C6H22CuN4O8 (P-1): theory against experiment

Volume
- calculated, r2SCAN+rVV10: 7.48 Å³/atom
- experiment: 7.93 Å³/atom (180 K, diffraction)